## SnGeO4 [R-3m]
DFT-r2SCAN results
atomic volume: 24.6 Å³ per atom

## GeSiO4 [I-4]
DFT-r2SCAN results
bulk modulus B: 28 GPa

## Mg3SSe2 [Imm2]
DFT-PBE results
static dielectric constant: 7.1

## Au2SrSnO4 [P-3m1]
DFT-PBEsol results
remark: doubtful: the average over energy may be far from the value at the Fermi level itself, and can even change the other way
DOS within ~0.2 eV of E_F: 0.675 states/eV per atom

## hexagonal diamond Si, +0.5% biaxial strain in the (10-10) plane
SCC-DFTB (tight binding) results
remark: without LO-TO splitting
highest-frequency Γ mode without LO–TO splitting: 507 cm-1
lab value: unstrained Si (4-layer polytype, P63/mmc): highest zone-centre phonon = 516 cm⁻¹ (powder, Raman at room temperature)

## Cd2VAsO7 [C2/m], C2/m order with 100% unlike pairs
DFT-PBE results
electron effective mass m*: 1.91 mₑ

## NaSc2AgO4 [C2/m]
DFT-PBE results
hole effective mass (harmonic mean over directions): 1.768 mₑ

## LaCuOSe [P4/nmm], -1.5% biaxial strain in the (110) plane
DFT (LDA) results
electron effective mass m*: 0.52 mₑ